First-principles data

1. Ru₂IrCuAl₂ in F222: PET-OMAD-S (machine-learned potential) lowest optical phonon at the zone centre (negative if imaginary) 53.43 cm⁻¹
2. Cu₂In₄SbPSe₄ in C222: PET-OMat-S (machine-learned potential) lowest optical phonon at the zone centre (negative if imaginary) 39.66 cm⁻¹
3. chalcopyrite BeSiAs₂ in I-42d: LDA energy of formation -0.2 eV/atom
4. CaZn₄O₅ in C2/m: rigid-ion Morse (force field) lowest optical phonon at the zone centre (negative if imaginary) 124.0 cm⁻¹
5. CsCl-type LiTl: PBEsol volume 20 Å³/atom; vs measured: volume = 20.32 Å³/atom (diffraction)
6. Fr₂RhF₅ in P4/mmm, (001)-plane biaxial strain: -3%: r2SCAN strain normal to the (001) plane 0.931 %
7. Ta2V4AsP5 in Cm: vdW-DF3-opt2 (remark: doubtful: it includes the strain energy of another functional's geometry) energy of formation -0.8 eV/atom
8. SrZnP in C2/m: LDA computed smallest direct gap 0.924 eV
9. SrAgSeCl in P4/nmm: SCAN0 computed smallest direct gap 3.010 eV
10. Mg₂VI₆ in P-31m: LDA net moment 0.3 μB/atom
11. BaAuZnGe2 in I4mm: MACE-MPA-0 (machine-learned potential) bulk modulus 57 GPa
12. BaFe2PAs in I4mm, -1.5% uniaxial strain along [100]: PBEsol density of states within about 0.2 eV of the Fermi level 0.603 states/eV per atom, energy relative to the unstrained cell 1.759 meV/atom, uniaxial stress, positive in tension -2.058 GPa
13. Nb₄VN₅ in Amm2: WC (remark: doubtful: it includes the strain energy of another functional's geometry) energy of formation -1.3 eV/atom
14. IrCoGe₄ in P4/mmm: HSE12s computed band gap 0.0 eV
15. ordered Cd₀.₇₅Zn₀.₂₅O in Pm, +5.4% shear deformation between [001] and [010]: optB88-vdW energy relative to the unstrained cell 2.587 meV/atom, shear stress 1.006 GPa
16. Nb₂IrCu in P4/mmm: MS2 (remark: doubtful) mean Fermi velocity 4.163 10⁵ m/s
17. RuGe in P6/mmm, on the lattice of FeGe: HSE06 lowest optical phonon at the zone centre (negative if imaginary) -111.3 cm⁻¹
18. AgC₂N₃ in Pnma, -3% [001] uniaxial strain, lateral dimensions fixed: r2SCAN lowest optical phonon at the zone centre (negative if imaginary) -42.19 cm⁻¹, mean electronic relative permittivity 3.505, long-wavelength refractive index (mean over directions) 1.872
19. InBAl2Sb4 in I-4: PET-OMat-S (machine-learned potential) (remark: without LO-TO splitting) top optical phonon 483 cm-1
20. NiPdZn₅ in P4/mmm: r2SCAN (remark: doubtful) lattice constant a 4.120 Å, lattice constant c 5.859 Å
21. Cs₄AuCuAs₂ in C2/m, [100] axis strained uniaxially by +1.5%: r2SCAN longest distance from As to its first shell of neighbours 2.509 Å, mean transverse strain -0.636 %
22. AgGaTeS in I2₁2₁2₁: GW (G0W0@r2SCAN) computed band gap 1.6 eV
23. Zr₈CN in Fm-3m: SevenNet-l3i5 (machine-learned potential) lowest optical phonon at the zone centre (negative if imaginary) 54.56 cm⁻¹
24. SrAl₅ in F-43m: HSE06 (remark: doubtful: it includes the strain energy of another functional's geometry) energy of formation 0.0 eV/atom